Benchmark for Na2Mg(CO3)2 (R-3)

Bulk modulus
- calculated, LAK: 87.7 GPa
- calculated, AM05: 61.6 GPa
- calculated, revPBE+D3, Reuss's bound, as under hydrostatic pressure: 65 GPa
- calculated, r²SCAN, Reuss's bound at 300 K: 63.8 GPa
- calculated, vdW-DF-cx, Reuss's bound, as under hydrostatic pressure: 65.2 GPa
- calculated, HSEsol, Reuss's bound, as under hydrostatic pressure: 71.4 GPa
- calculated, PBE0: 69.5 GPa
- calculated, r2SCAN: 76 GPa
- calculated, PBE: 61.6 GPa
- calculated, r²SCAN, Reuss's bound, as under hydrostatic pressure: 73.2 GPa
- calculated, HSE06: 68.8 GPa
- calculated, PBEsol: 69.3 GPa
- calculated, PBE+D3: 71.1 GPa
- calculated, LDA: 84.9 GPa
- expt.: 68.6 GPa (single crystal, synchrotron single-crystal XRD in a diamond-anvil cell)
- expt.: 71.1 GPa (single crystal, synchrotron single-crystal XRD in a diamond-anvil cell to 13.7 GPa)

Density
- calculated, PBEsol: 2.749 g/cm³
- calculated, PBE: 2.644 g/cm³
- calculated, rev-vdW-DF2: 2.73 g/cm³
- calculated, r²SCAN+rVV10: 2.81 g/cm³
- calculated, HSE06+D3: 2.83 g/cm³
- calculated, HSE06: 2.73 g/cm³
- calculated, r2SCAN: 2.77 g/cm³
- calculated, PBE0: 2.73 g/cm³
- expt.: 2.729 g/cm³ (288 K)
- expt.: 2.733 g/cm³ (eitelite, calculated from X-ray cell)
- expt.: 2.74 g/cm³ (eitelite, X-ray density)

Lattice constant a
- calculated, PBEsol: 4.946 Å
- calculated, B3LYP: 4.951 Å
- calculated, r²SCAN+D4: 4.924 Å
- calculated, BLYP: 5.01 Å
- calculated, SCAN: 4.9 Å
- calculated, r2SCAN: 4.924 Å
- calculated, PBE0: 4.932 Å
- calculated, revTPSS: 4.969 Å
- calculated, PBE: 4.993 Å
- calculated, HSE06: 4.933 Å
- calculated, revPBE: 5.052 Å
- calculated, vdW-DF-cx: 4.973 Å
- calculated, LDA: 4.869 Å
- calculated, revPBE+D3: 4.972 Å
- expt.: 4.942 Å (diffraction)
- expt.: 4.938 Å (298 K, synchrotron powder XRD)
- expt.: 4.96 Å

Volume
- calculated, PBE0: 10.51 Å³/atom
- calculated, PBEsol: 10.45 Å³/atom
- calculated, HSE06: 10.52 Å³/atom
- calculated, revTPSS: 10.64 Å³/atom
- calculated, r2SCAN: 10.36 Å³/atom
- calculated, LDA: 9.87 Å³/atom
- calculated, optB86b-vdW: 10.5 Å³/atom
- calculated, revPBE: 11.44 Å³/atom
- calculated, TPSS: 10.75 Å³/atom
- calculated, PBE: 10.86 Å³/atom
- calculated, revPBE+D3: 10.62 Å³/atom
- calculated, r²SCAN+rVV10: 10.21 Å³/atom
- calculated, r²SCAN, at 300 K with vibrations: 10.63 Å³/atom
- calculated, PET-MAD-S 1.6 (machine-learned potential): 10.35 Å³/atom
- expt.: 10.52 Å³/atom (diffraction)
- expt.: 10.54 Å³/atom (diffraction)

Lattice constant c
- calculated, PBEsol: 16.25 Å
- calculated, rev-vdW-DF2: 16.33 Å
- calculated, optB86b-vdW: 16.3 Å
- calculated, LDA: 15.86 Å
- calculated, vdW-DF-cx: 16.34 Å
- calculated, vdW-DF2: 16.64 Å
- calculated, SCAN: 16.15 Å
- calculated, r²SCAN+D4: 16.2 Å
- calculated, PBE: 16.61 Å
- calculated, PBE0: 16.46 Å
- calculated, revPBE: 17.08 Å
- calculated, HSE06: 16.48 Å
- calculated, r2SCAN: 16.18 Å
- calculated, optB88-vdW: 16.31 Å
- expt.: 16.388 Å (298 K, synchrotron powder XRD)
- expt.: 16.406 Å (diffraction)
- expt.: 16.53 Å
- expt.: 16.382 Å (single crystal, synchrotron single-crystal XRD)